Calculated properties

Ga2NP (P-3m1), at 1.5 GPa | rVV10 | a 3.252 angstrom | c-axis lattice parameter 15.28 angstrom | ρ_calc 4.378 g/cc | mean nearest-neighbour (NN) spacing 2.153 angstrom | minimum distance from N to its nearest neighbors 1.877 angstrom | distance from nitrogen to the furthest atom in its first coordination sphere 1.877 angstrom
corundum-type Rh₂O₃, pressure: 1.5 GPa | DFT-r2SCAN | a 5.138 angstrom | c-axis lattice parameter 13.85 angstrom | ρ_calc 7.986 g/cc | mean nearest-neighbour (NN) spacing 2.032 angstrom | average of the 4 shortest interatomic distances from the O site 2.049 angstrom [measured: Rh2O3 (I, corundum, R-3c) at ambient pressure: a = 5.127 Å (298 K); Rh2O3 (rhombohedral, R-3c) at ambient pressure: density 8.2 g/cm³]
ScCuS₂ (P3m1, no. 156), pressure: 6 GPa | DFT-PBE | a 3.679 angstrom | c-axis lattice parameter 5.902 angstrom | ρ_calc 4.143 g/cc | mean nearest-neighbour (NN) spacing 2.310 angstrom | minimum distance from Cu to its nearest neighbors 2.228 angstrom | distance from copper to the furthest atom in its first coordination sphere 2.270 angstrom [measured: ScCuS2 (trigonal, P3m1) at ambient pressure: a = 3.733, c = 6.098 Å (single crystal)]
LuFe₂O₄ (C2/m, no. 12), under biaxial strain of -2% in the (001) plane | DFT-PBE | a 5.750 angstrom | b 3.365 angstrom | c-axis lattice parameter 8.960 angstrom | ρ_calc 6.900 g/cc | mean nearest-neighbour (NN) spacing 1.985 angstrom | minimum distance from Fe to its nearest neighbors 1.920 angstrom [measured: LuFe2O4 (C2/m): a = 5.956, b = 3.437, c = 8.643 Å (synchrotron X-ray and neutron powder diffraction, on the paper's own axes)]
YScGa₂N₄ (R3m, no. 160) | DFT-PBEsol | a 3.173 angstrom | c-axis lattice parameter 30.48 angstrom | ρ_calc 6.172 g/cc | mean nearest-neighbour (NN) spacing 2.206 angstrom
Ni3Cu5 (P2/m) | DFT-PBE | a 4.392 angstrom | b 2.529 angstrom | c-axis lattice parameter 8.406 angstrom | ρ_calc 8.917 g/cc | mean nearest-neighbour (NN) spacing 2.518 angstrom | lattice angle β of the conventional cell 100.0 °
HfSnSe2Te2, sheet | DFT-PBE | a 3.869 angstrom | b 7.042 angstrom | mean nearest-neighbour (NN) spacing 2.757 angstrom | thickness between the outermost atoms 3.422 angstrom
NbW (Cmmm, no. 65) | DFT-PBE | a 3.239 angstrom | b 4.562 angstrom | c-axis lattice parameter 4.588 angstrom | ρ_calc 13.56 g/cc | mean nearest-neighbour (NN) spacing 2.797 angstrom | min. NN distance for W 2.797 angstrom
In2GaSe2S2 (P3m1), at 8 GPa | r2SCAN+D3(BJ) | a 3.788 angstrom | c-axis lattice parameter 12.49 angstrom | ρ_calc 5.580 g/cc | mean nearest-neighbour (NN) spacing 2.417 angstrom | minimum distance from In to its nearest neighbors 2.465 angstrom | distance from indium to the furthest atom in its first coordination sphere 2.705 angstrom
CaSc₂Si₂ (P4mm, no. 99) | DFT-PBEsol | a 4.786 angstrom | c-axis lattice parameter 6.326 angstrom | ρ_calc 2.134 g/cc | mean nearest-neighbour (NN) spacing 2.671 angstrom
PbSnI₄ (R3̄m, no. 166), under biaxial strain of +1% in the (0001) plane | rev-vdW-DF2 | a 4.572 angstrom | c-axis lattice parameter 41.87 angstrom | ρ_calc 5.480 g/cc | mean nearest-neighbour (NN) spacing 3.233 angstrom | minimum distance from Sn to its nearest neighbors 3.215 angstrom | distance from tin to the furthest atom in its first coordination sphere 3.215 angstrom
ZrTi₄Nb₃N₈ (R3m, no. 160), pressure: 20 GPa | DFT-r2SCAN | a 3.002 angstrom | c-axis lattice parameter 59.51 angstrom | ρ_calc 7.223 g/cc | mean nearest-neighbour (NN) spacing 2.107 angstrom | minimum distance from Nb to its nearest neighbors 2.161 angstrom | distance from niobium to the furthest atom in its first coordination sphere 2.176 angstrom
HfSiC₂ (R3m, no. 160), under biaxial strain of -1.5% in the (0001) plane | DFT-PBEsol | a 3.233 angstrom | c-axis lattice parameter 67.12 angstrom | ρ_calc 7.563 g/cc | mean nearest-neighbour (NN) spacing 1.964 angstrom | minimum distance from Hf to its nearest neighbors 2.069 angstrom | distance from hafnium to the furthest atom in its first coordination sphere 2.219 angstrom
ordered Ga₁.₅Al₀.₅NAs (Cmm2, no. 35), under biaxial strain of +1% in the (001) plane | DFT-PBEsol | a 7.184 angstrom | b 7.261 angstrom | c-axis lattice parameter 5.013 angstrom | ρ_calc 5.258 g/cc | mean nearest-neighbour (NN) spacing 2.107 angstrom | minimum distance from N to its nearest neighbors 1.964 angstrom
Fe₂Pt₃ (R3̄m, no. 166), non-spin-polarized | DFT (LDA) (remark: doubtful) | a 2.633 angstrom | c-axis lattice parameter 32.30 angstrom | ρ_calc 17.91 g/cc | mean nearest-neighbour (NN) spacing 2.495 angstrom
rock-salt ErSb | DFT-PBE | a 6.244 angstrom | ρ_calc 7.884 g/cc | mean nearest-neighbour (NN) spacing 3.122 angstrom [measured: a = 6.117 Å (polycrystal, powder X-ray diffraction)]